Q: What does r²SCAN give for ScZr2In3 (Cmmm, orthorhombic) (biaxially strained by -3.6% in the (010) plane)?
A: The cell volume per atom is 21 Å³ per atom.

Q: What does rev-vdW-DF2 give for P2S7 (P-1, triclinic)?
A: The cell volume per atom is 23 Å³ per atom.

Task: estimate the r2SCAN+D3(BJ) result for As4SO7 (P-1, triclinic).
Answer: cell volume per atom 16 Å³ per atom

Task: estimate the MS2 result for iron monosilicide (FeSi) (Pm-3m, cubic) (uniaxial strain ∥ [001]: -1%).
Answer: cell volume per atom 10 Å³ per atom

Q: What does PET-MAD-S 1.6 (machine-learned potential) give for Ti5Si (Cmmm, orthorhombic) (under an applied pressure of 5 GPa)?
A: The cell volume per atom is 15 Å³ per atom.

Q: What does MACE-MPA-0+D3(BJ) (machine-learned potential) give for β-gallium monoselenide (uniaxial strain ∥ [11-20]: +1%)?
A: The cell volume per atom is 25 Å³ per atom.
In experiments on unstrained GaSe (P63/mmc), the volume is 24.13 Å³/atom (diffraction).

Q: What does r²SCAN give for Sr2CaMgCu4Sb4 (C2/m, monoclinic)?
A: The cell volume per atom is 24 Å³ per atom.

Task: estimate the r²SCAN result for Li2NbVS4 (P-6m2).
Answer: cell volume per atom 15 Å³ per atom